Relaxed structures from a DFT study of Li on Ge's site in GeO2 (P42/mnm)

They can include metastable forms and reference structures, such as a clean host or a free molecule. Learned potentials proposed many of the starting structures, and made any amorphous part.

A periodic cell (Ge31LiO64, charge -2, net moment 1 μB), relaxed in DD-RSH-CAM with forces of up to 0.17 eV/Å left:
96
Lattice="0 8.8233 -5.7402 8.8233 0 -5.7402 -8.8233 0 -5.7402" pbc="T T T"
O 0.897 7.931 -15.703
O -1.338 7.465 -14.36
O 0.849 3.581 -12.928
O -0.849 5.274 -12.923
Ge -2.198 6.62 -12.926
Ge 2.195 6.634 -12.925
O -3.549 7.971 -12.915
O 0.831 7.997 -12.918
O 5.248 7.98 -12.928
O -1.358 3.068 -11.485
Ge -0.011 4.397 -11.487
Ge 4.402 4.427 -11.48
O -3.049 5.763 -11.486
O 1.351 5.774 -11.493
O -5.76 7.462 -11.473
O -1.357 7.465 -11.482
O 3.055 7.478 -11.493
Ge 2.2 2.217 -10.082
O -3.548 3.553 -10.051
O -5.236 5.242 -10.056
O -0.852 5.266 -10.054
Ge -6.539 6.544 -10.052
Ge 2.2 6.629 -10.051
Ge 6.612 6.628 -10.082
O -3.56 7.964 -10.053
O 0.853 7.975 -10.05
Ge -2.156 2.162 -10.037
O 0.844 3.576 -10.045
O 5.259 3.57 -10.04
O 3.554 5.275 -10.042
Ge -2.201 6.613 -10.039
O 5.253 7.985 -10.045
O -0.893 0.899 -9.937
Ge -0.086 0.092 -8.594
O 1.364 1.343 -8.619
O -3.091 1.379 -8.587
O 5.733 1.379 -8.637
O -5.755 3.062 -8.605
O -1.374 3.097 -8.587
O 3.049 3.054 -8.624
O 7.45 3.096 -8.637
Ge -4.39 4.396 -8.608
Ge 0.002 4.417 -8.613
Ge 4.41 4.419 -8.61
O 1.374 5.733 -8.635
O -7.462 5.762 -8.622
O -3.056 5.76 -8.604
O 5.775 5.78 -8.624
O -5.757 7.467 -8.622
O -1.37 7.451 -8.619
O 3.096 7.455 -8.635
O 0.892 7.936 -7.271
O -5.25 0.84 -7.178
O 3.556 0.855 -7.183
Ge 6.68 2.149 -7.191
Ge -6.628 2.193 -7.15
Ge -2.223 2.228 -7.17
Ge 2.209 2.204 -7.186
O -3.559 3.564 -7.177
O 0.858 3.555 -7.175
O 5.275 3.553 -7.191
O -5.269 5.274 -7.199
O -0.834 5.256 -7.178
O 3.564 5.266 -7.176
Ge -2.188 6.633 -7.151
Ge 2.145 6.684 -7.2
O -0.872 0.878 -7.128
Li 8.777 0.048 -5.779
Ge 4.442 4.387 -5.766
Ge -4.416 -0.001 -5.742
Ge 0.004 0.002 -5.714
Ge 4.432 0.016 -5.747
O -7.393 1.417 -5.733
O -3.067 1.366 -5.738
O 1.364 1.362 -5.742
O 5.761 1.364 -5.745
O -5.724 3.111 -5.749
O -1.36 3.073 -5.739
O 3.065 3.055 -5.746
Ge 0.006 4.421 -5.742
O -3.106 5.729 -5.749
O 1.367 5.765 -5.732
O -1.412 7.399 -5.733
O -5.255 0.845 -4.306
O -0.848 0.854 -4.311
O 3.563 0.858 -4.314
Ge -2.202 2.208 -4.307
Ge 2.216 2.207 -4.299
O 0.865 3.565 -4.313
O -0.839 5.261 -4.306
Ge -4.398 0.015 -2.879
Ge 4.412 0.004 -2.873
O 1.378 1.375 -2.878
Ge -0.009 4.403 -2.879
Ge 0.003 0.002 -2.792
O -0.893 0.898 -1.547

A periodic cell (Ge31LiO64, charge -3), relaxed in DD-RSH-CAM with forces of up to 0.18 eV/Å left:
96
Lattice="0 8.8233 -5.7402 8.8233 0 -5.7402 -8.8233 0 -5.7402" pbc="T T T"
O 0.893 7.931 -15.678
O -1.373 7.453 -14.348
O 0.84 3.573 -12.92
O -0.858 5.265 -12.913
Ge -2.209 6.616 -12.929
Ge 2.199 6.625 -12.915
O -3.56 7.966 -12.913
O 0.85 7.973 -12.904
O 5.251 7.983 -12.92
Li 0.003 0.009 -11.48
O -1.359 3.064 -11.482
Ge -0.014 4.395 -11.481
O -3.055 5.77 -11.482
O 1.353 5.761 -11.482
O -5.761 7.466 -11.482
O -1.365 7.461 -11.481
O 3.062 7.471 -11.482
Ge -4.43 8.811 -11.482
Ge 2.198 2.199 -10.072
O -0.858 5.265 -10.05
Ge 6.625 6.626 -10.073
O -3.56 7.967 -10.05
O 0.85 7.974 -10.059
Ge -2.146 2.147 -10.033
O -3.558 3.558 -10.048
O 0.84 3.573 -10.044
O 5.265 3.558 -10.04
O -5.267 5.268 -10.048
O 3.557 5.267 -10.04
Ge -2.209 6.616 -10.034
Ge 2.199 6.625 -10.049
Ge -6.678 6.678 -10.033
O 5.25 7.983 -10.044
O -0.893 0.895 -9.938
Ge -0.001 0.001 -8.687
O -3.092 1.37 -8.589
O 1.371 1.372 -8.607
O 5.732 1.371 -8.635
O -5.763 3.062 -8.604
O -1.371 3.092 -8.589
O 3.06 3.062 -8.619
O 7.452 3.092 -8.634
Ge -4.412 4.412 -8.62
Ge 0 4.413 -8.612
Ge 4.411 4.413 -8.603
O -7.454 5.733 -8.589
O 1.37 5.733 -8.634
O -3.062 5.763 -8.604
O 5.762 5.763 -8.62
O -5.733 7.455 -8.589
O -1.372 7.453 -8.616
O 3.091 7.454 -8.635
O 0.894 7.931 -7.285
O -5.252 0.842 -7.18
O -0.851 0.852 -7.164
O 3.559 0.859 -7.173
Ge 6.676 2.147 -7.189
Ge -6.626 2.199 -7.151
Ge -2.2 2.201 -7.175
Ge 2.207 2.209 -7.189
O -3.559 3.558 -7.184
O 0.857 3.56 -7.173
O 5.266 3.558 -7.175
O -5.266 5.267 -7.184
O -0.841 5.252 -7.18
O 3.557 5.267 -7.175
Ge -2.198 6.626 -7.151
Ge 2.145 6.678 -7.19
Ge -0.001 0.001 -5.742
Ge 4.429 0.015 -5.742
O -7.393 1.432 -5.741
O -3.064 1.354 -5.742
O 1.363 1.364 -5.741
O 5.76 1.359 -5.741
O -5.722 3.103 -5.741
O -1.354 3.064 -5.742
O 3.054 3.055 -5.742
Ge -4.412 4.412 -5.742
Ge 0.013 4.431 -5.742
Ge 4.411 4.412 -5.741
O -3.104 5.721 -5.742
O 1.358 5.761 -5.741
O -1.432 7.393 -5.742
O -5.252 0.841 -4.303
O -0.851 0.852 -4.319
O 3.559 0.858 -4.31
Ge -2.2 2.2 -4.309
Ge 2.208 2.209 -4.295
O 0.857 3.56 -4.31
O -0.841 5.252 -4.304
Ge -4.412 0.001 -2.871
Ge 4.411 0.001 -2.872
O 1.371 1.373 -2.876
Ge -0.001 4.412 -2.872
Ge -0.001 0.001 -2.796
O -0.894 0.896 -1.545

A periodic cell (Ge31LiO64, charge -2, net moment 1 μB), relaxed in DD-RSH-CAM with forces of up to 0.14 eV/Å left:
96
Lattice="0 8.8233 -5.7402 8.8233 0 -5.7402 -8.8233 0 -5.7402" pbc="T T T"
O 0.889 7.935 -15.691
O -1.372 7.45 -14.35
O 0.84 3.573 -12.92
O -0.854 5.262 -12.913
Ge -2.204 6.609 -12.931
Ge 2.196 6.628 -12.912
O -3.56 7.962 -12.913
O 0.851 7.972 -12.915
O 5.251 7.983 -12.919
O -1.36 3.064 -11.48
O 3.095 3.108 -11.479
Ge -4.383 4.384 -11.46
Ge -0.013 4.396 -11.479
Ge 4.398 4.426 -11.486
O 5.716 5.73 -11.479
O -3.05 5.761 -11.481
O 1.349 5.771 -11.471
O -5.761 7.459 -11.495
O -1.361 7.462 -11.485
O 3.053 7.475 -11.47
Ge -4.419 8.821 -11.485
Ge 0.001 8.822 -11.513
Li -0.06 0.059 -11.438
Ge 2.194 2.191 -10.076
O 5.262 3.562 -10.052
O -5.264 5.263 -10.051
Ge 6.633 6.63 -10.074
O -3.551 7.968 -10.052
O 0.826 7.998 -10.05
Ge -2.147 2.147 -10.031
O -3.551 3.552 -10.033
O 0.843 3.578 -10.037
O -0.853 5.269 -10.044
O 3.55 5.273 -10.027
Ge -2.201 6.616 -10.038
Ge 2.188 6.635 -10.039
Ge -6.684 6.684 -10.028
O 5.246 7.981 -10.038
O -0.899 0.899 -9.934
Ge 0 0.001 -8.692
Ge -4.403 0.012 -8.605
O -3.094 1.374 -8.587
O 1.374 1.373 -8.61
O 5.734 1.372 -8.64
O -5.777 3.053 -8.602
O -1.374 3.094 -8.588
O 3.068 3.059 -8.621
O 7.452 3.089 -8.64
Ge -4.417 4.417 -8.616
Ge -0.012 4.404 -8.605
Ge 4.432 4.392 -8.618
O -7.452 5.734 -8.591
O -3.053 5.777 -8.602
O 1.362 5.757 -8.601
O 5.764 5.755 -8.621
O -5.733 7.452 -8.591
O -1.34 7.466 -8.607
O 3.067 7.461 -8.601
Ge -4.414 8.822 -8.613
O 0.897 7.927 -7.26
O -5.256 0.843 -7.179
O -0.852 0.852 -7.173
O 3.561 0.855 -7.174
Ge -2.204 2.205 -7.179
Ge 2.214 2.204 -7.19
Ge 6.665 2.159 -7.189
O 5.274 3.55 -7.175
O -3.567 3.567 -7.184
O 0.862 3.561 -7.173
O 3.588 5.236 -7.171
O -5.273 5.273 -7.184
O -0.843 5.256 -7.179
Ge 2.285 6.538 -7.173
Ge -6.627 2.212 -7.144
Ge -2.212 6.627 -7.146
O -7.396 1.417 -5.751
O 1.365 5.761 -5.755
O -1.417 7.395 -5.752
Ge 4.427 0.014 -5.739
O -3.07 1.363 -5.748
O 1.361 1.361 -5.744
O 5.759 1.36 -5.739
O -1.363 3.071 -5.748
O 3.063 3.051 -5.741
Ge 0.003 4.419 -5.745
O -0.875 0.875 -4.356
O -5.252 0.836 -4.308
O 3.555 0.853 -4.303
Ge -2.225 2.225 -4.318
Ge 2.208 2.201 -4.299
O 0.856 3.551 -4.312
O -0.836 5.252 -4.308
Ge -0.087 0.088 -2.888
O 1.358 1.341 -2.867
Ge 0.001 4.415 -2.873
O -0.898 0.898 -1.549

A periodic cell (Ge31LiO64, charge +1), relaxed in HSE06 with forces of up to 0.29 eV/Å left:
96
Lattice="0 8.8233 -5.7402 8.8233 0 -5.7402 -8.8233 0 -5.7402" pbc="T T T"
O 0.453 8.33 -15.827
O 1.31 5.847 -14.394
O 2.993 7.508 -14.39
O -1.337 7.488 -14.305
Ge -0.003 8.822 -14.057
O 0.861 3.597 -12.934
O -0.858 5.272 -12.902
Ge -2.207 6.619 -12.892
Ge 2.221 6.604 -12.912
O -3.553 7.968 -12.902
O 5.266 7.961 -12.917
O 0.869 7.948 -12.793
Ge 0.018 4.404 -11.479
Ge 4.407 4.409 -11.466
O -3.07 5.755 -11.478
O 1.368 5.756 -11.481
O -1.357 7.468 -11.457
O 3.077 7.462 -11.481
Ge 4.408 8.816 -11.481
O -1.33 3.013 -11.449
O -5.812 7.495 -11.449
Ge -0.003 8.822 -11.348
O -0.494 0.454 -10.089
Ge 2.222 2.224 -10.082
Ge -2.353 2.355 -10.065
O -3.61 3.587 -10.058
O -5.238 5.215 -10.058
Ge -6.47 6.473 -10.065
O 5.312 7.955 -10.061
O 0.866 3.558 -10.041
O 5.271 3.572 -10.035
O -0.866 5.241 -10.05
O 3.571 5.273 -10.035
Ge -2.211 6.614 -10.049
Ge 2.216 6.61 -10.042
Ge 6.555 6.558 -10.02
O -3.584 7.959 -10.049
O 0.858 7.957 -10.009
O -2.979 1.312 -8.654
O -1.318 2.995 -8.65
Ge 4.421 0.031 -8.622
O 1.318 1.32 -8.565
O 5.72 1.383 -8.628
O 3.039 3.041 -8.609
O -5.754 3.071 -8.611
O 7.444 3.113 -8.629
Ge -4.434 4.392 -8.582
Ge 0.029 4.423 -8.622
Ge 4.389 4.391 -8.604
Ge 8.797 4.418 -8.61
O -3.099 5.726 -8.634
O 1.382 5.721 -8.629
O 5.757 5.759 -8.585
O -1.395 7.431 -8.62
O 3.111 7.446 -8.629
Ge 4.415 8.799 -8.61
Ge -0.01 8.814 -8.544
O 0.877 7.914 -7.289
O 3.56 0.847 -7.169
O -5.229 0.862 -7.194
Ge 6.678 2.145 -7.196
Ge -6.615 2.21 -7.161
Ge -2.221 2.223 -7.172
Ge 2.196 2.198 -7.163
O 5.268 3.535 -7.175
O -3.541 3.558 -7.195
O 0.844 3.561 -7.169
O -5.268 5.284 -7.196
O -0.864 5.268 -7.177
O 3.533 5.27 -7.175
Ge -2.26 6.565 -7.227
Ge 2.143 6.68 -7.197
O -0.877 0.871 -7.053
O -5.709 3.116 -5.755
Ge 4.403 4.405 -5.804
O -3.089 5.736 -5.756
O -1.38 7.443 -5.77
Ge -4.421 0.02 -5.739
O 5.812 1.321 -5.706
O -7.389 1.437 -5.743
O -3.07 1.37 -5.741
O 1.348 1.351 -5.714
O -1.363 3.079 -5.741
O 3.054 3.056 -5.736
Ge -0.009 4.41 -5.741
O 1.32 5.813 -5.706
O -5.268 0.868 -4.301
O -0.868 0.86 -4.269
O 3.592 0.853 -4.302
Ge -2.215 2.218 -4.302
Ge 2.199 2.201 -4.293
O 0.85 3.594 -4.302
O -0.87 5.314 -4.321
O 1.372 1.374 -2.872
O -0.912 0.877 -1.548
Li 0.174 0.175 -0.323

A periodic cell (Ge31LiO64, charge +1), relaxed in HSE06 with forces of up to 0.29 eV/Å left:
96
Lattice="0 8.8233 -5.7402 8.8233 0 -5.7402 -8.8233 0 -5.7402" pbc="T T T"
O 0.893 7.931 -15.711
O -1.327 7.497 -14.384
O 0.846 3.568 -12.919
O -0.858 5.275 -12.92
Ge -2.207 6.617 -12.922
Ge 2.209 6.615 -12.914
O -3.549 7.967 -12.919
O 0.857 7.968 -12.895
O 5.255 7.978 -12.92
O -1.357 3.053 -11.483
Ge 0.005 4.419 -11.482
O -3.067 5.759 -11.481
O 1.357 5.76 -11.481
O -5.771 7.466 -11.482
O -1.355 7.47 -11.483
O 3.063 7.466 -11.481
Ge 4.404 8.818 -11.482
Ge 2.2 2.205 -10.085
Ge 6.619 6.624 -10.086
O 0.861 7.963 -10.068
O -0.892 0.893 -9.97
Ge -2.269 2.271 -10.044
O -3.573 3.573 -10.04
O 0.846 3.569 -10.044
O 5.268 3.556 -10.039
O -5.25 5.25 -10.04
O -0.856 5.277 -10.044
O 3.555 5.269 -10.039
Ge -6.554 6.554 -10.042
Ge -2.205 6.619 -10.043
Ge 2.212 6.612 -10.049
O -3.548 7.966 -10.044
O 5.254 7.978 -10.045
Ge -4.41 0.002 -8.611
O 1.328 1.328 -8.643
O -3.062 1.358 -8.615
O 5.761 1.356 -8.607
O -5.777 3.049 -8.601
O 3.048 3.049 -8.625
O -1.358 3.063 -8.615
O 7.469 3.062 -8.606
Ge -4.41 4.41 -8.587
Ge -0.002 4.411 -8.611
Ge 4.412 4.412 -8.635
O -7.467 5.761 -8.617
O -3.048 5.777 -8.601
O 1.355 5.762 -8.606
O 5.775 5.776 -8.625
O -5.761 7.467 -8.617
O -1.327 7.498 -8.579
O 3.061 7.469 -8.606
Ge -0.002 0.002 -8.538
O -5.257 0.847 -7.178
O -0.859 0.861 -7.151
O 3.548 0.858 -7.18
Ge -2.212 2.212 -7.172
Ge 2.207 2.208 -7.182
Ge 6.552 2.271 -7.181
O 0.857 3.549 -7.178
O -3.553 3.553 -7.184
O 5.251 3.573 -7.184
O -5.273 5.273 -7.187
O -0.846 5.258 -7.179
O 3.573 5.251 -7.18
Ge 2.271 6.553 -7.182
O 0.89 7.935 -7.248
Ge -6.619 2.205 -7.139
Ge -2.205 6.62 -7.14
Li 0.018 8.816 -5.776
Ge -4.404 0.006 -5.741
Ge 0.001 -0.001 -5.741
O -7.439 1.383 -5.744
O -3.063 1.357 -5.74
O 1.354 1.356 -5.743
O 5.771 1.357 -5.743
O -5.729 3.095 -5.741
O -1.357 3.063 -5.74
O 3.065 3.068 -5.74
Ge -4.412 4.413 -5.744
Ge -0.007 4.404 -5.741
Ge 4.414 4.409 -5.741
O -3.094 5.729 -5.742
O 1.357 5.772 -5.742
O -1.382 7.44 -5.745
O -5.258 0.847 -4.305
O -0.861 0.861 -4.332
O 3.547 0.856 -4.304
Ge -2.213 2.214 -4.309
Ge 2.205 2.205 -4.302
O 0.857 3.548 -4.304
O -0.847 5.258 -4.305
Ge -4.412 0 -2.872
Ge -0.002 0.001 -2.949
Ge 0 4.413 -2.872
O 1.325 1.326 -2.838
O -0.891 0.892 -1.51

A periodic cell (Ge31LiO64, charge +1), relaxed in DD-RSH-CAM with forces of up to 0.23 eV/Å left:
96
Lattice="0 8.8233 -5.7402 8.8233 0 -5.7402 -8.8233 0 -5.7402" pbc="T T T"
O 0.478 8.343 -15.805
O 1.324 5.835 -14.394
O 2.988 7.499 -14.394
O -1.328 7.502 -14.301
Ge 0.001 8.821 -14.056
O 0.849 3.595 -12.93
O -0.863 5.267 -12.905
Ge -2.215 6.622 -12.906
Ge 2.226 6.597 -12.917
O -3.559 7.972 -12.905
O 5.228 7.974 -12.932
O 0.87 7.952 -12.8
O -1.356 3.024 -11.459
Ge 0.02 4.422 -11.481
O -3.075 5.764 -11.476
O 1.374 5.753 -11.491
O 3.07 7.449 -11.491
O -1.362 7.468 -11.455
Ge 4.402 8.803 -11.481
O -5.804 7.48 -11.448
O -0.461 0.459 -10.087
Ge 2.209 2.216 -10.081
Ge -2.375 2.374 -10.053
O -3.611 3.611 -10.053
Ge -6.464 6.464 -10.064
Ge 2.237 6.586 -10.053
Ge 6.608 6.615 -10.086
O 0.882 7.94 -10.063
O 0.852 3.562 -10.048
O 5.268 3.555 -10.02
O -5.227 5.227 -10.04
O -0.86 5.25 -10.045
O 3.564 5.259 -10.047
Ge -2.213 6.623 -10.032
O -3.581 7.971 -10.039
O 5.262 7.971 -10.047
O -2.994 1.329 -8.655
O -1.329 2.994 -8.656
Ge 4.405 0.022 -8.611
O 1.32 1.326 -8.56
O 5.754 1.37 -8.597
O -5.758 3.065 -8.607
O 3.039 3.051 -8.613
O 7.454 3.068 -8.596
Ge -4.411 4.412 -8.57
Ge 0.03 4.419 -8.617
Ge 4.392 4.432 -8.627
Ge 8.802 4.418 -8.611
O 1.383 5.728 -8.636
O -3.064 5.759 -8.605
O 5.773 5.785 -8.615
O 3.095 7.441 -8.636
O -1.372 7.476 -8.599
Ge 0.085 8.736 -8.63
Ge 4.404 8.794 -8.618
O 0.905 7.917 -7.318
O -5.228 0.853 -7.192
O 3.555 0.862 -7.164
Ge -6.603 2.209 -7.154
Ge -2.221 2.221 -7.169
Ge 2.201 2.214 -7.167
Ge 6.546 2.276 -7.18
O -3.546 3.545 -7.198
O 0.851 3.558 -7.164
O 5.242 3.582 -7.175
O -0.853 5.229 -7.193
O -5.27 5.269 -7.199
O 3.542 5.282 -7.181
Ge 2.156 6.667 -7.202
O -0.873 0.873 -7.062
Ge -2.208 6.603 -7.149
Li 0.074 8.786 -6.035
O -7.401 1.439 -5.759
Ge 4.383 4.44 -5.785
O -1.435 7.406 -5.759
Ge -4.416 0.014 -5.737
O -3.058 1.362 -5.733
O 1.354 1.361 -5.714
O 5.799 1.356 -5.719
O -5.708 3.107 -5.749
O -1.362 3.058 -5.733
O 3.058 3.074 -5.736
Ge -4.4 4.398 -5.728
Ge -0.015 4.417 -5.737
O -3.11 5.705 -5.749
O 1.343 5.803 -5.708
Ge -0.005 0.004 -5.641
O -0.839 0.838 -4.264
O -5.258 0.866 -4.299
O 3.572 0.86 -4.307
Ge -2.207 2.207 -4.296
Ge 2.2 2.212 -4.291
O 0.852 3.581 -4.3
O -0.866 5.258 -4.298
O 1.345 1.37 -2.861
O -0.901 0.904 -1.55

A periodic cell (Ge31LiO64, charge +1), relaxed in DD-RSH-CAM with forces of up to 0.22 eV/Å left:
96
Lattice="0 8.8233 -5.7402 8.8233 0 -5.7402 -8.8233 0 -5.7402" pbc="T T T"
O 0.895 7.929 -15.692
O -1.327 7.497 -14.381
O 0.839 3.569 -12.919
O -0.854 5.275 -12.92
Ge -2.206 6.618 -12.922
Ge 2.215 6.609 -12.915
O -3.549 7.971 -12.919
O 0.856 7.968 -12.891
O 5.254 7.985 -12.919
O -1.368 3.054 -11.482
Ge 0.005 4.421 -11.482
Ge 4.411 4.413 -11.48
O -3.064 5.76 -11.481
O 1.361 5.764 -11.482
O -5.771 7.458 -11.482
O -1.357 7.467 -11.483
O 3.059 7.462 -11.482
Ge 4.403 8.818 -11.482
Ge 2.207 2.209 -10.085
Ge 6.616 6.618 -10.086
O 0.857 7.966 -10.075
O -0.894 0.895 -9.953
Ge -2.282 2.283 -10.041
O -3.58 3.58 -10.04
O 0.839 3.57 -10.044
O 5.266 3.558 -10.038
O -5.243 5.244 -10.04
O -0.853 5.276 -10.044
O 3.557 5.267 -10.037
Ge -6.539 6.539 -10.041
Ge -2.205 6.62 -10.043
Ge 2.216 6.607 -10.049
O -3.549 7.971 -10.045
O 5.254 7.985 -10.045
O 1.327 1.328 -8.641
O -3.064 1.365 -8.615
O 5.761 1.364 -8.607
O -5.781 3.044 -8.602
O 3.044 3.044 -8.623
O -1.365 3.064 -8.615
O 7.461 3.062 -8.607
Ge -4.411 4.412 -8.584
Ge -0.001 4.412 -8.611
Ge 4.412 4.412 -8.641
O -7.46 5.761 -8.618
O -3.043 5.781 -8.601
O 1.363 5.762 -8.606
O 5.78 5.78 -8.623
O -5.761 7.46 -8.618
O -1.327 7.498 -8.583
O 3.061 7.461 -8.606
Ge -0.002 0.002 -8.521
O 0.892 7.933 -7.266
O -5.255 0.84 -7.179
O 3.549 0.854 -7.179
Ge -2.217 2.218 -7.173
Ge 2.206 2.206 -7.182
Ge 6.54 2.284 -7.183
O 0.853 3.549 -7.179
O -3.559 3.559 -7.185
O 5.244 3.58 -7.184
O 3.58 5.244 -7.184
O -5.266 5.267 -7.186
O -0.84 5.255 -7.179
Ge 2.284 6.54 -7.182
O -0.859 0.859 -7.149
Ge -6.616 2.209 -7.139
Ge -2.208 6.616 -7.139
Li 0.024 8.813 -5.768
Ge -4.403 0.006 -5.742
Ge 0 0 -5.744
O -7.423 1.4 -5.743
O -3.061 1.363 -5.741
O 1.357 1.358 -5.743
O 5.769 1.368 -5.742
O -5.726 3.099 -5.742
O -1.362 3.062 -5.741
O 3.064 3.064 -5.741
Ge -0.006 4.404 -5.742
Ge 4.412 4.411 -5.742
O -3.098 5.727 -5.742
O 1.365 5.772 -5.742
O -1.399 7.424 -5.744
O -5.255 0.84 -4.305
O -0.858 0.858 -4.336
O 3.548 0.853 -4.304
Ge -2.217 2.217 -4.31
Ge 2.204 2.205 -4.303
O 0.853 3.549 -4.305
O -0.839 5.255 -4.305
Ge -0.001 0.001 -2.966
Ge -4.412 0 -2.872
Ge 4.412 0.001 -2.871
Ge 0 4.412 -2.872
O 1.326 1.327 -2.842
O -0.893 0.894 -1.529
